Q: What does PBEsol give for Rb2NiS2 (Immm)?
A: The atomic volume is 24.0 Å3/atom.

Q: What does PET-OMat-S (machine-learned potential) give for Mg5Sn2 (Ibam)?
A: The atomic volume is 23.7 Å3/atom.

Task: estimate the SevenNet-0+D3(BJ) (machine-learned potential) result for BaAl2O4 (C2).
Answer: atomic volume 15.1 Å3/atom
Measurements on BaAl2O4 (P6322) find a volume of 14.88 Å³/atom (diffraction).

Q: What does r²SCAN give for CdCo2F6 (P-31m)?
A: The atomic volume is 12.7 Å3/atom.

Q: What does r²SCAN give for NaO2Cl (C2/c)?
A: The atomic volume is 14.7 Å3/atom.

Task: estimate the MACE-MPA-0 (machine-learned potential) result for Ni4Au3In3 (P2/m).
Answer: atomic volume 17.2 Å3/atom

Q: What does PBEsol give for CuIn3 (P21/m)?
A: The atomic volume is 21.1 Å3/atom.

Task: estimate the PBEsol result for Sc2CrH6 (Fm-3m).
Answer: atomic volume 7.6 Å3/atom

Task: estimate the SevenNet-0+D3(BJ) (machine-learned potential) result for Sn2PtS6 (C2/m).
Answer: atomic volume 20.7 Å3/atom

Q: What does PET-MAD-S 1.6 (machine-learned potential) give for Ta3W5 (Im-3m)?
A: The atomic volume is 16.6 Å3/atom.

Q: What does HSE06 give for SrGeF (C2/m)?
A: The atomic volume is 21.0 Å3/atom.

Q: What does LDA give for InAl2PSb2 (P3m1)?
A: The atomic volume is 27.1 Å3/atom.

Q: What does r²SCAN give for NiZrP2 (P4/nmm)?
A: The atomic volume is 14.5 Å3/atom.

Q: What does PBEsol give for Al2Si2SO5 (Cm)?
A: The atomic volume is 11.8 Å3/atom.

Task: estimate the PET-OMAD-S (machine-learned potential) result for La2Pt2Mg (P4/mbm).
Answer: atomic volume 24.2 Å3/atom

Task: estimate the r²SCAN result for Y3RuGa3Ge2 (P-62m).
Answer: atomic volume 19.7 Å3/atom